Formula	Symmetry	System	Method	Remark	Result	observed
orthorhombic silicon(IV) sulfide	Ibam, #72	lead on the silicon site (PbSi), 6.25% Pb	HSE06+D3	-	computed widest gap near the Fermi level 2.613 eV; computed gap between filled and empty levels 2.613 eV	-
sodium strontium oxide Na2SrO2	P-3m1, #164	neutral strontium vacancy (VSr), 45-atom cell	PBEsol	-	computed widest gap near the Fermi level 2.802 eV; computed gap between filled and empty levels 0.000 eV	-
ordered CdS0.25Se0.75	Pmm2, #25	bismuth on the cadmium site (BiCd) (next to 1 S and 3 Se), 1 in 16	HSE06	-	computed widest gap near the Fermi level 1.606 eV; computed gap between filled and empty levels 0.000 eV	-
AsS2	P21, #4	zinc on the arsenic site (ZnAs) (site 3 of 4), 1 in 8	PBEsol+D3	-	computed widest gap near the Fermi level 1.021 eV; computed gap between filled and empty levels 0.058 eV	-
gadolinium indate (GdInO3)	P63cm, #185	lead on the indium site (PbIn), 1 in 6	M06-SX	doubtful: the run may have ended in a false, metastable or unconverged electronic or spin state	computed widest gap near the Fermi level 1.664 eV; computed gap between filled and empty levels 0.000 eV; net spin moment of the cell 41.5 μB	-
lithium magnesium manganese fluoride Li2MgMnF6	R3, #146	cadmium on the lithium site (CdLi) (site 1 of 2), 1 in 8	DD-RSH-CAM	-	computed widest gap near the Fermi level 5.426 eV; computed gap between filled and empty levels 3.477 eV; net spin moment of the cell 21 μB; largest spin moment on one atom 4.537 μB	-
LiGaO2	I-42d	neutral O vacancy, 32-atom cell	mTASK	-	computed widest gap near the Fermi level 4.595 eV; computed gap between filled and empty levels 4.595 eV	undoped LiGaO2 (Pna21): band gap = 5.2 eV
monoclinic zinc tungsten oxide	-	arsenic on the oxygen site (AsO) (2-fold site), 1 in 16	PBEsol	doubtful	computed widest gap near the Fermi level 1.008 eV	-
scandium zinc bismuth oxide ScZn2BiO6	R3, #146	indium on the zinc site (InZn) (site 2 of 2), 1 in 8	vdW-DF-cx	-	computed widest gap near the Fermi level 2.308 eV; computed gap between filled and empty levels 0.000 eV	-
β-HgS	F-43m	O substituting for S, 12.5% O	r2SCANh	-	computed widest gap near the Fermi level 0.231 eV; computed gap between filled and empty levels 0.231 eV	HgS (F-43m): optical gap = 0.54 eV (film, absorption edge from transmission and reflection)
sodium hydroselenide (NaHSe)	Ama2, #40	-	HSE06	-	computed widest gap near the Fermi level 3.696 eV; computed gap between filled and empty levels 3.696 eV	-
MgCd5SeTe5	Pm	P substituting for Se, 1 in 4	PBEsol	-	computed widest gap near the Fermi level 0.806 eV; computed gap between filled and empty levels 0.000 eV	-
magnesium orthovanadate (Mg3V2O8)	Cmce, #64	selenium on the oxygen site (Se_O) (site 1 of 3), 1 in 16	LAK	-	computed widest gap near the Fermi level 2.116 eV; computed gap between filled and empty levels 2.116 eV	undoped Mg3V2O8 (Cmce): optical gap = 3.85 eV (fundamental absorption boundary, optical absorption)
ruthenium gallium fluoride RuGaF6	R-3, #148	-	B3LYP	doubtful	computed widest gap near the Fermi level 2.865 eV	-
calcium wolframate (CaWO4)	I41/amd, #141	vanadium on the tungsten site, 1 in 6	CAM-B3LYP	-	computed widest gap near the Fermi level 4.534 eV; computed gap between filled and empty levels 3.949 eV; net spin moment of the cell 1 μB; largest spin moment on one atom 0.279 μB	-
Ag3TeSe3Br	R3m, #160	antimony on the selenium site (SbSe), 1 in 12	HSE06	-	computed widest gap near the Fermi level 1.058 eV; computed gap between filled and empty levels 1.058 eV; net spin moment of the cell 1 μB; largest spin moment on one atom 0.348 μB	-
magnesium cadmium mercury sulfide MgCd2Hg2S5	Imm2, #44	neutral mercury vacancy (VHg) (site 2 of 2), 30-atom cell	HSE03	doubtful: the moment doesn't fit the electron count, so bands are partly filled on this k-mesh	computed widest gap near the Fermi level 1.522 eV; computed gap between filled and empty levels 0.000 eV; net spin moment of the cell 0.755 μB; largest spin moment on one atom 0.125 μB	-
cadmium tin diphosphide chalcopyrite	-	silver on the cadmium site (AgCd), 1 in 8	HSE06	-	computed widest gap near the Fermi level 1.075 eV; computed gap between filled and empty levels 0.000 eV	undoped CdSnP2 (I-42d): band gap = 1.17 eV
Cu2CdGeSe4	Pmn21	Br substituting for Se (site 3 of 3), 1 in 16	PBE0	doubtful	computed widest gap near the Fermi level 0.919 eV	undoped Cu2CdGeSe4 (orthorhombic, Pmn21): band gap = 1.2 eV
wolframite-type nickel(II) molybdate	P2/c, #13	palladium on the nickel site (PdNi), 1 in 4	HSE06	doubtful: a missing or small moment may come from starting with too little spin, or none	computed widest gap near the Fermi level 1.363 eV; computed gap between filled and empty levels 0.000 eV; net spin moment of the cell 6 μB	undoped NiMoO4 (P2/c): band gap = 1.7 eV (polycrystal, 295 K, optical reflectance edge)
cotunnite HfO2	Pnma	Ag substituting for Hf, 12.5% Ag	r2SCAN	-	computed widest gap near the Fermi level 3.456 eV; computed gap between filled and empty levels 0.452 eV	undoped HfO2 (amorphous): band gap = 5.7 eV (electron energy loss spectroscopy)
scandium orthoniobate (ScNbO4)	Pnc2, #30	molybdenum on the niobium site (MoNb), 1 in 4	HSE06	-	computed widest gap near the Fermi level 2.074 eV; computed gap between filled and empty levels 2.019 eV; net spin moment of the cell 1 μB; largest spin moment on one atom 0.572 μB	ScNbO4 (P2/c): optical gap = 4.8 eV (from a fit with excitons, not a Tauc plot, at room temperature, by diffuse reflectance, on a powder)
rubidium silver iodide RbAgI2	I-4m2, #119	-	HSE06	-	computed widest gap near the Fermi level 3.299 eV; computed gap between filled and empty levels 3.299 eV	-
NiBF5	C2/c, #15	-	RS-DDH	not the ground state	computed widest gap near the Fermi level 8.240 eV; computed gap between filled and empty levels 8.240 eV; largest spin moment on one atom 1.815 μB	-